We ran PBEsol on Mg$_3$HgS$_2$Se$_2$ (Pmm2, no. 25) and found that its static dielectric constant is 9.3. When Ca$_2$SF$_2$ (P-3m1, no. 164) (+4.5% shear strain between [0001] and [1-100]) is calculated with r2SCAN, the static dielectric constant is 8.8. When Rb$_3$La$_3$S$_3$Te$_2$Se (Cm, no. 8) is calculated with PBEsol, the static dielectric constant is 13.0. When the sodium calcium lanthanum bromide NaCaLaBr$_6$ (P3, no. 143) (-1.5% biaxial strain in the (11-20) plane) is calculated with r2SCAN, the static dielectric constant is 11.3. When Li$_2$SiS$_3$ (Cmc2$_1$, no. 36) (at 2 GPa) is calculated with PBEsol, the static dielectric constant is 6.9. When Y$_2$C$_3$N$_6$ (C2/m, no. 12) is calculated with PBEsol, the static dielectric constant is 11.1. When CdAl$_2$SeTe$_3$ (P1, no. 1) is calculated with r2SCAN, the static dielectric constant is 9.4. Experimentally, SrMoO4 (I41/a) has a static permittivity of 9.49 (ceramic, microwave frequency). When SrMoO$_4$ (strontium molybdate) (C2/c, no. 15) is calculated with r2SCAN+D3(BJ)-ATM, the static dielectric constant is 10.6. When YScO4 (Cm) is calculated with r2SCAN, the static dielectric constant is 12.8. When intermetallic LiNbRhTl (F-43m, no. 216) is calculated with PBEsol (remark: doubtful), the static dielectric constant is 40.9. Measurements on unstrained AgCl (rock salt (B1), Fm-3m) find a static permittivity of 12.3 (at 1 MHz). When rock-salt AgCl (Fm-3m) (-0.8% uniaxial strain along [111]) is calculated with r2SCAN, the static dielectric constant is 10.9. We ran PBEsol on K2MgH3F (Immm) (at 3 GPa) and found that its static dielectric constant is 6.7. We ran PBEsol on Cd$_2$Zn$_3$S$_3$Se$_2$ (Imm2, no. 44) (+3% biaxial strain in the (010) plane) (remark: doubtful) and found that its static dielectric constant is 10.8. When the magnesium cadmium zinc oxide Mg$_2$CdZnO$_4$ (Cm, no. 8) (+0.5% biaxial strain in the (001) plane) is calculated with r2SCAN, the static dielectric constant is 7.6. We ran PBEsol on Zn$_4$SSe$_3$ (I-42m, no. 121) (-1% uniaxial strain along [001]) and found that its static dielectric constant is 10.0. We ran r2SCAN on the lithium tantalum bismuth oxide Li$_2$TaBiO$_6$ (R3, no. 146) and found that its static dielectric constant is 28.6. Measurements on ZnWO4 (P2/c) find a static permittivity of 15 (microwave permittivity). We ran r2SCAN on sanmartinite (zinc tungstate) and found that its static dielectric constant is 17.8. As measured, unstrained ZnGa2O4 (spinel, Fd-3m) has a static permittivity of 9.8 (ceramic). When spinel ZnGa2O4 (Fd-3m) (-1.5% uniaxial strain along [111]) is calculated with PBEsol, the static dielectric constant is 11.0. When NaC$_2$Se$_2$ (C2/m, no. 12) is calculated with PBEsol (remark: doubtful), the static dielectric constant is 10.7. We ran PBEsol on MgZn3S4 (P-43m) and found that its static dielectric constant is 8.4. In experiments on ZrSiO4 (zircon, I41/amd) at ambient pressure, the static permittivity is 12 (ceramic, approximate value). When reidite (ZrSiO4) (I41/a) (at 15 GPa) is calculated with r2SCAN, the static dielectric constant is 13.9. We ran PBEsol on NaZnTeH (R-3m, no. 166) and found that its static dielectric constant is 12.0. We ran r2SCAN on AgCu$_2$PS$_4$ (Pmn2$_1$, no. 31) (+2.4% uniaxial strain along [010], other dimensions held) and found that its static dielectric constant is 9.8. We ran PBEsol on the cadmium magnesium sulfide CdMgS$_2$ (Pmn2$_1$, no. 31) (+2.4% uniaxial strain along [001]) and found that its static dielectric constant is 8.0.